Formula; Space group; System; Theory; Result; measured
omega-Ti; -; -1% (0001) biaxial strain; GFN1-xTB (tight binding); lowest zone-centre optic mode frequency (negative when imaginary) -56.45 cm-1; -
TiTaRu₂; P4/mmm; -; DFT (LDA); "DOS near E_F (about ±0.2 eV) 0.756 states/eV per atom; average band velocity magnitude at E_F 3.556 10⁵ m/s"; -
MgZnO2; P-4m2; -1% biaxial strain in the (100) plane; CHGNet 0.3.0 (machine-learned potential); "strain-induced change in total energy 1.282 meV atom⁻¹; average in-plane stress (σ_xx + σ_yy)/2 (tensile > 0) -1.702 GPa"; -
NaInSe₂; R3̄m; P = 4 GPa; DFT (PBEsol); volume per atom 22 Å^3/atom; NaInSe2 (R-3m) at ambient pressure: volume = 23.79 Å³/atom (diffraction)
3C-SiC; F-43m; -1% uniaxial strain along [110]; PET-MAD-S 1.6 (machine-learned potential); "strain-induced change in total energy 1.442 meV atom⁻¹; uniaxial stress σ (positive in tension) -4.405 GPa"; -
Ca2PI; R-3m; -; DFT (PBEsol); "a-axis length 4.243 Å; unit-cell edge length c 21.96 Å; ρ_calc 3.463 g cm⁻³; average distance from each atom to its closest neighbor 2.949 Å; shortest I–neighbor distance in the first coordination shell 3.334 Å; first-shell I bond distance (max.) 3.334 Å"; a = 4.31 Å
tetragonal CsAuCl3 perovskite; I4/mmm; -; DFT (PBEsol); lowest zone-centre optic mode frequency (negative when imaginary) 37.63 cm-1; -
NbFeSb; F-43m; at 12 GPa; GLLB-SC; computed direct gap E_g,dir 2.160 eV; -